Nb2Al (P42/mnm): calculated and measured properties

Band gap
- calculated, r²SCAN: 0.00 eV
- calculated, r2SCAN+rVV10: 0.00 eV
- experiment: 0 eV (a metal, no gap)

Density
- calculated, r²SCAN: 6.89 g/cm³
- calculated, r2SCAN+rVV10: 6.94 g/cm³
- experiment: 6.895 g/cm³ (X-ray)
- experiment: 6.87 g/cm³
- experiment: 6.9 g/cm³

Resistivity at 300 K
- calculated, phonons alone in r2SCAN, at 300 K: 123 μΩ cm
- experiment: 300 μΩ cm (sigma)
- experiment: 137.9 μΩ cm
- experiment: 135 μΩ cm (293 K)

Lattice thermal conductivity at 300 K
- calculated, r²SCAN: 18 W/(m K)
- experiment: 11.8 W/(m K) (thermal conductivity)